[DFT-PBEsol] tetragonal MgTa2O6 (P4_2/mnm), +0.8% [001] uniaxial strain (remark: doubtful: the k-points may have missed a band edge, or a crossing of bands): mean electron mass = 1.33 electron masses
[DFT-PBEsol] SnSi2CGe2 (Imm2), +2% biaxial strain in the (001) plane, other dimensions held (remark: doubtful): energy relative to the unstrained cell = 8.712 meV/atom
[PET-MAD-S 1.6 (machine-learned potential)] trigonal Ga4N3As (P3m1), -1.5% [1-100] uniaxial strain: volume = 14 Å³ per atom
[SevenNet-0 (machine-learned potential)] monoclinic Hf6TaNbC8 (C2/m), -4.5% biaxial (001) strain at constant perpendicular cell length: energy relative to the unstrained cell = 105.0 meV/atom, mean in-plane stress, positive in tension = -33.74 GPa
[WC] tetragonal HfZr2SiO8 (I-4), pressurized to 20 GPa: hole mass (harmonic mean over directions) = 1.895 m_e
[DFT-PBEsol] tetragonal RuCuAl4 (P4/mmm), +2.25% shear deformation between [100] and [001]: mean distance to the nearest neighbour = 2.503 Å, shortest distance from Ru to its first shell of neighbours = 2.498 Å, longest distance from Ru to its first shell of neighbours = 2.698 Å
[DFT-PBE] CuInSe2 (R3m): volume = 25 Å³ per atom [measured: CuInSe2 (I-42d): volume = 24.29 Å³/atom (diffraction)]
[DFT-PBEsol] tetragonal LuTi2S4I (P4/mmm): density of states within about 0.2 eV of the Fermi level = 0.474 states/eV per atom
[LDA (VWN)] orthorhombic Ta2CSi (Pmmn), pressurized to 12 GPa: density of states within about 0.2 eV of the Fermi level = 0.528 states/eV per atom
[WC] monoclinic Ta3VO10 (Pm), pressurized to 3 GPa (remark: doubtful): mean electron mass = 1.58 electron masses
[DFT-r2SCAN] monoclinic PbGeSi2O8 (C2): mean distance from the Pb site to its 4 nearest neighbours = 2.063 Å
[DFT-PBE] SnCO4 (I-4), +2.4% biaxial strain in the (001) plane (remark: without LO-TO splitting): top optical phonon = 938 cm⁻¹
[MACE-MPA-0 (machine-learned potential)] Cs2SnI6 double perovskite: volume = 48 Å³ per atom [measured: volume = 43.67 Å³/atom (293 K, diffraction)]
[DFT-PBE] hexagonal Ta4Al3C6 (P6_3/mmc): calculated band gap = 0.0 eV
[PBE+D3] rhombohedral MgHgZn3S5 (R3m) (remark: doubtful: the cell isn't fully relaxed): calculated band gap = 1.0 eV
[LDA (VWN)] rhombohedral GaBN2 (R3m), pressurized to 20 GPa: calculated band gap = 2.7 eV
[DFT (LDA)] monoclinic AlB2N2P (Cm): bulk modulus = 90 GPa
[DFT-PBE] CdZnSeTe (P3m1), +1% biaxial strain in the (0001) plane, other dimensions held (remark: without LO-TO splitting): top optical phonon = 192 cm⁻¹
[DFT-PBE] tetragonal Hf4ZrFeAs9 (P4/n): largest spin moment on one atom = 1.570 μB
[GFN1-xTB (tight binding)] hexagonal BN (P-6m2), P-6m2 starting geometry: elastic constant C33 = 9.97 GPa, elastic constant C44 = 0.37 GPa, Poisson's ratio (Hill average) = 0.240 [measured: BN (cubic, F-43m): Poisson's ratio = 0.15]
[DFT-PBE] cubic NiTi2 (Fm-3m): density of states within about 0.2 eV of the Fermi level = 1.839 states/eV per atom, mean Fermi velocity = 2.061 10⁵ m/s
[PBE+D3] tetragonal K2Ag2SeTe (P4mm): elastic constant C33 = 42.96 GPa, elastic constant C44 = 8.33 GPa, Poisson's ratio (Hill average) = 0.311, longitudinal speed of sound in a polycrystal = 2.846 km/s, transverse speed of sound in a polycrystal = 1.491 km/s, elastic Debye temperature = 162.9 K
[DFT-PBE] VNbMo2O10 (P4mm) (remark: doubtful): density of states within about 0.4 eV of the Fermi level = 0.242 states/eV per atom, spin polarisation near the Fermi level = -10.90 %
[DFT-PBE] orthorhombic Ta3S2 (Aem2), ε_biax = -3% in the (100) plane: energy relative to the unstrained cell = 28.40 meV/atom, mean in-plane stress, positive in tension = -8.771 GPa
[PET-OMat-S (machine-learned potential)] WC-type MoP, ε_biax = -1.2% in the (0001) plane: energy relative to the unstrained cell = 4.326 meV/atom, mean in-plane stress, positive in tension = -4.039 GPa
[DFT-PBE] hexagonal Mn3Sn (P6_3/mmc), ferromagnetic configuration: largest spin moment on one atom = 1.743 μB [measured: Mn3Sn (P63/mmc): ordered moment = 3 μB (for Mn, by neutron diffraction)]
[rev-vdW-DF2] trigonal WSTe (P-3m1): volume = 22 Å³ per atom
[GFN1-xTB (tight binding)] monoclinic ZrSi2N4 (Pm), -1.2% [010] uniaxial strain: volume = 13 Å³ per atom
[DFT-PBEsol] tetragonal BaSrHf2O6 (P4/mmm), ε_biax = -1.5% in the (001) plane (remark: doubtful): energy relative to the unstrained cell = 8.786 meV/atom
[DFT-PBE] hexagonal ScTaN2 (P6_3/mmc), +1.5% shear deformation between [11-20] and [0001]: mean distance to the nearest neighbour = 2.198 Å, shortest distance from Sc to its first shell of neighbours = 2.195 Å, longest distance from Sc to its first shell of neighbours = 2.225 Å
[DFT-PBE] orthorhombic La3Sn4 (Cmcm), -0.75% [010] uniaxial strain: calculated band gap = 0.0 eV
[DFT-PBE] tetragonal TiTaMo2 (P4/mmm): density of states within about 0.2 eV of the Fermi level = 1.195 states/eV per atom, mean Fermi velocity = 4.656 10⁵ m/s